Calculated properties

Compound	Symmetry	Method	Atomic volume [Å^3/atom]	experimental value
rhombohedral ScOF (scandium oxyfluoride)	R-3m	r2SCAN	11	ScOF (P21/c): volume 11.46 Å³/atom (diffraction)
hexagonal TiMo<sub>2</sub>AlC<sub>2</sub>	P6<sub>3</sub>/mmc	r2SCAN	12	-